First-principles data

crystal; symmetry; system; functional; atomic volume [Å^3/atom]; experiment
LuPt4Si2; P42/mnm; -; DFT (PBE); 16.6; -
MoLiF4; P2/m, monoclinic; -; r²SCAN+U; 12.2; -
AcLi2Si2; I4/mmm, tetragonal; -; r2SCAN meta-GGA; 21.4; -
tetragonal SrC2; I4/mmm; -; DFT (PBE); 19.3; volume 19.09 Å³/atom (diffraction)
Be2Li3B; R-3m, rhombohedral; no spin; r2SCAN meta-GGA; 14.7; -
CuBiCs2Cl6; P4mm, tetragonal; -; HSEsol; 28.8; -
MoBr3; Pm-3m; -; r²SCAN+U; 35.8; MoBr3 (Pmmn): volume 28.53 Å³/atom (diffraction)
Ag2Na5Cl7; I4/mmm, tetragonal; -; r²SCAN+rVV10; 21.3; -
SnGd2S5; Pbam, orthorhombic; -; DFT (PBE); 21.5; volume 20.85 Å³/atom (293 K, diffraction)
K2AgAsSe4; I-42m; -; r²SCAN+rVV10; 26.9; -
Rb2SiF6; Fm-3m; -; r2SCAN meta-GGA; 16.5; -
NiTe2; Pa-3, cubic; -; r²SCAN+rVV10; 21.4; NiTe2 (P-3m1): volume 22.94 Å³/atom (diffraction)
Co4Fe9Y6Sb; I4/mcm, tetragonal; -; r2SCAN meta-GGA; 18.0; -
Cu2PtCl6; C2/m; -; r²SCAN+rVV10; 22.5; -
LiAsO3; R3c, rhombohedral; no spin; r2SCAN meta-GGA; 8.5; LiAsO3 (R-3): volume 9.48 Å³/atom (diffraction)
Ag2CsAs; I4_1/amd, tetragonal; -; HSEsol; 34.2; -